SmPd2Al3 (space group P6/mmm) | HSE06+D3 | Debye temperature 416 K
hcp yttrium (space group P6<sub>3</sub>/mmc) | hybrid DFT (HSE06) | Debye temperature 272 K [experimental value: Debye temperature = 214 K (hexagonal)]
1T-hafnium(IV) telluride (space group P-3m1) | HSEsol | Debye temperature 170 K
LaOs4Sb12 (space group Im-3) | hybrid DFT (HSE06) | Debye temperature 299 K [experimental value: Debye temperature = 270 K (single crystal, calorimetric, relaxation calorimetry)]
Nb3Ir (space group Pm-3n) | B3LYP | Debye temperature 403 K [experimental value: Debye temperature = 409 K (polycrystal, calorimetric, low-temperature specific heat)]
grossular garnet Ca<sub>3</sub>Al<sub>2</sub>Si<sub>3</sub>O<sub>12</sub> | hybrid DFT (HSE06) | Debye temperature 824 K [experimental value: Debye temperature = 819 K (298 K, from elastic constants)]
AlB2-type tantalum diboride | B3LYP | Debye temperature 616 K [experimental value: Debye temperature = 452 K (calorimetric, low temperature, acoustic modes only convention, low-temperature heat capacity)]
rock-salt PbTe (space group Fm-3m) | HSEsol | Debye temperature 191 K [experimental value: Debye temperature = 168 K (rocksalt, single crystal, calorimetric, thermal relaxation calorimetry)]
tetragonal lutetium nickel borocarbide (space group I4/mmm) | B3LYP | Debye temperature 433 K [experimental value: Debye temperature = 409 K (single crystal, 77 K, from elastic constants, from ultrasonic single-crystal elastic constants)]
Nb<sub>2</sub>AlC MAX phase (space group P6<sub>3</sub>/mmc) | B3LYP | Debye temperature 573 K [experimental value: Debye temperature = 540 K (211 MAX phase, calorimetric)]
rhombohedral elemental sulfur (space group R-3) | HSEsol | Debye temperature 166 K [experimental value: S (α, orthorhombic, Fddd): Debye temperature = 527 K (298 K)]
Cr (space group Im-3m) | B3LYP | Debye temperature 535 K [experimental value: Debye temperature = 630 K (compiled low-temperature limit)]